Calculated properties

crystal	space group	measured	functional	remark	result
FeTi	Pm-3m	Debye temperature = 529 K (CsCl type, Mossbauer lattice temperature from 78-295 K slope, bare Fe atom mass assumed, 57Fe Mossbauer recoil-free fraction)	DFT (PBEsol)	-	Poisson's ratio (Hill average) 0.291; longitudinal speed of sound in a polycrystal 7.058 km/s; transverse speed of sound in a polycrystal 3.833 km/s; elastic Debye temperature 550.7 K
bcc tantalum metal	-	Poisson's ratio = 0.34 (polycrystal, 295 K), longitudinal speed of sound = 4.1 km/s (polycrystal, 293 K), transverse speed of sound = 2036 m/s (293 K), Debye temperature = 240 K (low-temperature value)	rev-vdW-DF2	-	Poisson's ratio (Hill average) 0.351; longitudinal speed of sound in a polycrystal 4.127 km/s; transverse speed of sound in a polycrystal 1.980 km/s; elastic Debye temperature 253.1 K
Fe	Fm-3m	Fe (Im-3m): Poisson's ratio = 0.288 (300 K), longitudinal speed of sound = 5.85 km/s (plate (bulk) velocity), transverse speed of sound = 3240 m/s (298 K, Armco iron); Fe (phase not stated): Debye temperature = 472 K (from elastic constants, T to 0 K)	DFT (PBEsol)	doubtful	Poisson's ratio (Hill average) 0.259; longitudinal speed of sound in a polycrystal 7.748 km/s; transverse speed of sound in a polycrystal 4.416 km/s; elastic Debye temperature 681.8 K
zinc-blende aluminum antimonide	-	Poisson's ratio = 0.268 (isotropic average of measured elastic constants), transverse speed of sound = 2.84 km/s, Debye temperature = 292 K	DFT (PBEsol)	doubtful	Poisson's ratio (Hill average) 0.273; transverse speed of sound in a polycrystal 2.614 km/s; elastic Debye temperature 280.8 K
platinum	Fm-3m	Poisson's ratio = 0.38 (fcc), longitudinal speed of sound = 3.96 km/s (298 K), transverse speed of sound = 1.67 km/s (polycrystal, 293 K), Debye temperature = 230 K (fcc)	optB88-vdW	-	Poisson's ratio (Hill average) 0.398; longitudinal speed of sound in a polycrystal 3.933 km/s; transverse speed of sound in a polycrystal 1.620 km/s; elastic Debye temperature 217.4 K
monoclinic gallium sesquisulfide	-	-	DFT (PBE)	doubtful	Poisson's ratio (Hill average) 0.204
B1 hafnium mononitride	-	Poisson's ratio = 0.25 (cubic), Debye temperature = 421 K (B1, calorimetric, computed per mole of metal atoms only, low-temperature specific heat)	r2SCAN meta-GGA	-	Poisson's ratio (Hill average) 0.258; longitudinal speed of sound in a polycrystal 6.096 km/s; transverse speed of sound in a polycrystal 3.484 km/s; elastic Debye temperature 510.9 K
NaCl-type tin arsenide	-	Debye temperature = 204 K (single crystal, calorimetric, T^3 term of low-temperature specific heat)	r2SCAN meta-GGA	-	Poisson's ratio (Hill average) 0.285; longitudinal speed of sound in a polycrystal 4.231 km/s; transverse speed of sound in a polycrystal 2.320 km/s; elastic Debye temperature 267.7 K